ε-TaN [P-62m, hexagonal] was studied in DFT-r2SCAN, where its resistivity times mean free path, ρλ (along c) equals 39.18 10⁻¹⁶ Ω m².
HfPdAgSi2 [I-4m2, tetragonal] (at the lattice parameters of HfPdCuSi2) was studied in DFT-r2SCAN, where its resistivity times mean free path, ρλ (along c) equals 13.44 10⁻¹⁶ Ω m².
Within vdW-DF2, YSc2GaN [P4/mmm] is found to have a resistivity times mean free path, ρλ (along c) of 20.05 10⁻¹⁶ Ω m².
BaSn2Ge2 [I4/mmm, tetragonal] was studied in DFT-PBEsol, where its resistivity times mean free path, ρλ (along c) equals 23.77 10⁻¹⁶ Ω m².
In [R-3m, rhombohedral] was studied in BEEF-vdW, where its resistivity times mean free path, ρλ (along c) equals 6.859 10⁻¹⁶ Ω m².
Within DFT-PBEsol, MgY2 [P4/mmm, tetragonal] is found to have a resistivity times mean free path, ρλ (along c) of 19.16 10⁻¹⁶ Ω m².
Within DFT-r2SCAN, CaMg3La2 [P4/mmm] is found to have a resistivity times mean free path, ρλ (along c) of 26.11 10⁻¹⁶ Ω m².
Within DFT-PBEsol, SrSi2 [P6_3mc, hexagonal] is found to have a resistivity times mean free path, ρλ (along c) of 59.62 10⁻¹⁶ Ω m², a Poisson's ratio (Hill average) of 0.236, a longitudinal speed of sound in a polycrystal of 5.810 km/s, a transverse speed of sound in a polycrystal of 3.413 km/s and an elastic Debye temperature of 392.5 K. Measurements on SrSi2 (P4332) find a Debye temperature of 380 K (polycrystal, from elastic constants, quoted from Hashimoto et al.).
HfTi3Cu2 [P4mm, tetragonal] was studied in DFT-r2SCAN, where its resistivity times mean free path, ρλ (along c) equals 35.64 10⁻¹⁶ Ω m².
MgCu2ZnGa2 [P-3m1] was studied in DFT-r2SCAN, where its resistivity times mean free path, ρλ (along c) equals 8.892 10⁻¹⁶ Ω m².
Within DFT-PBEsol, SrNi2As2 [P-3m1, trigonal] is found to have a resistivity times mean free path, ρλ (along c) of 19.48 10⁻¹⁶ Ω m².
Within DFT-r2SCAN, Hf3Ru2Ni [P4/mmm, tetragonal] is found to have a resistivity times mean free path, ρλ (along c) of 8.346 10⁻¹⁶ Ω m².